PBE gives Sr2ZrHfO6 in P4/mcc, no. 124 a ρ of 6.391 g/cm³, a mean nearest-neighbour distance of 2.198 Å, a cell parameter a of 5.798 Å and a c of 8.363 Å.
PBE predicts that CsRbH2 in P4/mmm, no. 123 has a lowest optical phonon frequency at Γ (imaginary shown as negative) of 44.48 cm^-1, an average high-frequency dielectric constant of 2.916, a direction-averaged n(0) of 1.708 and a birefringence Δn (n_e − n_o) of -0.006.
PET-MAD-S 1.6 (machine-learned potential) predicts that Cs2MgH2F2 in I4/mmm, no. 139 (under uniaxial strain of +1.5% in the [001] direction) has an atomic volume of 19.0 Å³/atom.
GFN1-xTB (tight binding) gives wurtzite AlAs in P63mc an atomic volume of 21.7 Å³/atom. As measured, AlAs (F-43m) has a volume of 22.67 Å³/atom (diffraction).